Calculated properties

ordered Hf$_{0.5}$Zr$_{0.5}$Cl$_4$ (#3), at 4 GPa
functional: MACE-MPA-0+D3(BJ) (machine-learned potential)
cell volume per atom: 23.7 Å³/atom

In$_3$P$_2$Sb (#156)
functional: PBE
volumetric mass density: 4.950 g cm⁻³
average nearest-neighbor distance: 2.622 angstrom
lattice constant a: 4.364 angstrom
lattice constant c: 10.74 angstrom
average of the 4 shortest interatomic distances from the In site: 2.680 angstrom

Ti$_2$ZrCN$_2$ (#156), +2% uniaxial strain along [1-100]
functional: PET-OMat-S (machine-learned potential)
E(ε) − E(0): 4.920 meV per atom
uniaxial stress (+ tensile, − compressive): 7.244 GPa

cubic Sr$_2$CaWO$_6$
functional: vdW-DF-cx
cell volume per atom: 14.0 Å³/atom
experiment: Sr2CaWO6 (P21/c): volume = 13.84 Å³/atom (293 K, diffraction)

HfO$_2$ (hafnium oxide) (#137), +1.6% biaxial strain in the (001) plane, other dimensions held
functional: PBEsol
average nearest-neighbor distance: 2.071 angstrom
shortest Hf–neighbor distance in the first coordination shell: 2.071 angstrom
maximum distance from Hf to its first-shell neighbors: 2.071 angstrom

SnGe$_3$Se$_2$S$_2$ (#6)
functional: rev-vdW-DF2
lattice constant a: 4.338 angstrom
b-axis lattice constant: 3.873 angstrom
lattice constant c: 11.03 angstrom
volumetric mass density: 5.006 g cm⁻³
average nearest-neighbor distance: 2.508 angstrom
angle β between the conventional lattice vectors a and c: 90.45 degrees

Na$_2$AgCuO$_4$ (#38)
functional: SevenNet-0 (machine-learned potential)
cell volume per atom: 15.0 Å³/atom

ScTi$_3$C$_4$ (#65), +1.5% biaxial strain in the (010) plane
functional: TPSS
mean density of states in a window of roughly ±0.2 eV centred on E$_F$: 0.276 states/eV per atom

ZrGe$_2$SiO$_8$ (#65), -0.8% biaxial strain in the (001) plane
functional: PBEsol
cell volume per atom: 9.7 Å³/atom

GeSi$_2$ (#164), +2.4% biaxial strain in the (0001) plane
functional: MACE-MPA-0 (machine-learned potential)
cell volume per atom: 22.1 Å³/atom

CrMoC2 (R-3m)
functional: PBE
E$_{form}$: 0.08 eV per atom

ordered Sn$_{0.2}$Si$_{0.3}$Ge$_{0.5}$ (#160)
functional: PBE
mean density of states in a window of roughly ±0.2 eV centred on E$_F$: 0.064 states/eV per atom

LaScAl$_2$O$_6$ (#123), on the lattice of LaYAl2O6
functional: LDA
computed minimum direct energy gap: 2.487 eV

RbH8InN4 (P4/n)
functional: PBE
conduction-band effective mass: 0.42 m_0

PdRu$_3$SiGe$_3$ (#6)
functional: PBEsol
E$_{form}$: -0.41 eV per atom

RuCoNiAl$_3$ (#99), on the lattice of RuIrNiAl3
functional: PBE
mean density of states in a window of roughly ±0.2 eV centred on E$_F$: 0.430 states/eV per atom
spin polarization near the Fermi level: 8.79 %
largest local magnetic moment (spin contribution): 0.182 μ_B
ħω_p (directional average): 3.942 eV
ħω_p,ab: 4.252 eV
Drude plasma energy ħω_p along the c axis: 3.236 eV